Calculated properties

Within PBEsol, a slab model of the (110) surface of Ta5W4Ru intermetallic (about 9 Å thick, with Ni for the outermost Ru) is found to have a density of states within about 0.2 eV of the Fermi energy of 0.821 states/eV per atom.
Within r2SCAN, Zr-site Y (Y(Zr)) in C15 ZrCo2 (Fd-3m) (1 in 8) is found to have a density of states within about 0.4 eV of the Fermi energy of 1.204 states/eV per atom.
Within HSE06, tetragonal thallium gallium diselenide (I4/mcm) is found to have an average volume per atom of 27 Å3/atom. Experimentally, it has a volume of 26.01 Å³/atom (diffraction).
Within PBEsol, triclinic ordered MgPbSe1.5Te0.5 (P1) (remark: doubtful: it relaxed to a cell whose proportions differ from the given one's by over 8%) is found to have a me* of 0.18 m_e.
Within PBEsol, CoPd3Ni3 (R3m) is found to have a net magnetization of 0.7 μB per atom.
Ga-site Ge (Ge(Ga)) in rhombohedral ordered In0.75Ga0.25P0.5Sb0.5 (R3m) (1 in 4) was studied in r2SCAN, where its cell length a equals 4.350 angstrom, its lattice parameter c equals 42.41 angstrom, its average distance from the dopant site to its 4 nearest neighbors equals 2.630 angstrom and its relative change in volume per atom equals 0.761 %.
Within r2SCAN, the (110) surface of Ru4RhAl5 (P4/mmm) (8.4 Å film) is found to have a work function φ of 4.8 eV.
A sheet of P2S3 (Pmn21) (2 layers) was studied in HSE06+D3, where its theoretical energy gap equals 3.5 eV.
Hg-site Hf (Hf(Hg)) in orthorhombic Cu2HgSiS4 (Pmn21) (1 in 4) was studied in HSE03, where its theoretical maximum bandgap in the neighbourhood of the Fermi energy equals 0.923 eV and its theoretical energy gap between occupied and unoccupied states equals 0.923 eV.
Within HSE06, a neutral O interstitial in VCr2AlB4 (Pmmm) (32-atom cell) is found to have a density of states within about 0.4 eV of the Fermi energy of 0.242 states/eV per atom.
Within r2SCAN, cubic yttrium iridate (Fd-3m) is found to have an enthalpy of formation of -2.3 eV atom⁻¹.
Within r2SCAN+rVV10, the (11-20) surface plane of hexagonal AuAg intermetallic (P-6m2) (5.7 Å film) is found to have a theoretical energy gap of 0.0 eV.
orthorhombic MoRu2Ni intermetallic (Imm2) was studied in PBEsol, where its transverse sound velocity vt of the polycrystalline aggregate equals 3.355 km s⁻¹ and its elastic Debye temperature θD equals 473.6 K.
A neutral Ba monovacancy (V(Ba)) in monoclinic BaPtP2 (barium platinum phosphide) (P2/m) (32-atom cell) was studied in r2SCAN, where its mean outward displacement of first-shell atoms from the defect site equals 0.046 angstrom and its largest displacement of a host atom equals 0.304 angstrom.
cubic TaNb5 intermetallic (F-43m) was studied in HISS, where its K0 equals 201 GPa.
Neutral Ti on the Ir site (Ti(Ir)) (14-fold site) in tetragonal Ti2FeIr2PdAl2 (P-4m2) (32-atom cell, from the pure elements) was studied in r2SCAN (remark: doubtful), where its defect formation enthalpy ΔHf equals 1.9 eV.
hexagonal RhCo3 intermetallic (P63/mmc) was studied in r2SCAN, where its softest optical mode frequency at q = 0 (negative if unstable) equals 66.04 cm^-1.
The (010) surface plane of orthorhombic ScGa2N3 (scandium gallium nitride) (Cmc21) (8.6 Å film) was studied in PBEsol, where its E_vac − E_VBM equals 5.4 eV.
Within r2SCAN-L, Zr-site Y (Y(Zr)) in trigonal ordered Hf0.75Zr0.25S1.75Te0.25 (P3m1) (1 in 4) is found to have a density of states within about 0.4 eV of the Fermi energy of 0.114 states/eV per atom.
The (100) surface of V5Si (Cmmm) (6.1 Å film) was studied in PBEsol, where its γ_surf equals 2.7 J m-2.
Within PBEsol, tetragonal Rb2TeAt6 (I4/m) is found to have a me* of 0.44 m_e.
The (100) surface plane of tetragonal Sr2MnO3Cl (P4/nmm) (7.7 Å film) was studied in HISS, where its net magnetization equals 0.6 μB per atom.
The (100) surface plane of tetragonal In2GaPSb2 (I-4m2) (8.7 Å film) was studied in PBEsol, where its electron affinity equals 4.0 eV.
Within PBEsol, a (100) film of Mg2Ru2Sn (about 10 Å thick (on the ordered crystal's own axes)) is found to have a density of states within about 0.2 eV of the Fermi energy of 0.976 states/eV per atom.
Within r2SCAN+rVV10, vanadium-site Mg (Mg(V)) in palmierite-type strontium orthovanadate (1 in 4) is found to have a theoretical maximum bandgap in the neighbourhood of the Fermi energy of 2.106 eV. Experiment gives undoped Sr3V2O8 (R-3m) a band gap of 3.45 eV (powder, 295 K, UV-visible diffuse reflectance).
Within BEEF-vdW, the (001) surface of K2MgH4 (I4/mmm) (13.4 Å film) is found to have an E_vac − E_VBM of 3.9 eV.
Within HSE06, the (010) surface plane of monoclinic AgInSTe (Cc) (4.3 Å film) is found to have an avg. NN distance rNN of 2.491 angstrom, a slab thickness between the outermost nuclei of 2.708 angstrom and a separation of the closest pair of atoms of 2.383 angstrom.
A neutral Mo monovacancy (V(Mo)) in tetragonal NbWMo2Si8 (niobium tungsten molybdenum silicide) (I4/mmm) (24-atom cell, from the pure elements) was studied in PBEsol, where its defect formation enthalpy ΔHf equals 4.3 eV.
Se substituting for Te in VSiTe (P4/nmm) (1 in 8) was studied in r2SCAN+D3(BJ), where its density of states within about 0.4 eV of the Fermi energy equals 0.542 states/eV per atom.
trigonal HfTaSnS6 (hafnium tantalum tin sulfide) (P3m1) was studied in r2SCAN+D3(BJ), where its density of states within about 0.4 eV of the Fermi energy equals 0.230 states/eV per atom.
Neutral Ge on the Si site (Ge(Si)) (site 5 of 5) in monoclinic SnSi5CGe5 (Cm) (36-atom cell) was studied in GFN1-xTB (tight binding), where its density of states within about 0.4 eV of the Fermi energy equals 0.135 states/eV per atom.
Within BEEF-vdW, the (110) surface plane of tetragonal LuAg4 intermetallic (I4/m) (9.4 Å film) (remark: doubtful: it includes the strain energy of another functional's geometry) is found to have a γ_surf of 1.0 J m-2.